| Formula | Space group | Functional | Computed direct gap Eg^dir [eV] | expt. |
|---|---|---|---|---|
| GeSiTe3 | P2_1/c | hybrid DFT (HSE06) | 1.04 | - |
| PtS | P42/mmc | hybrid DFT (HSE06) | 1.76 | band gap 1.4 eV (powder, diffuse reflectance) |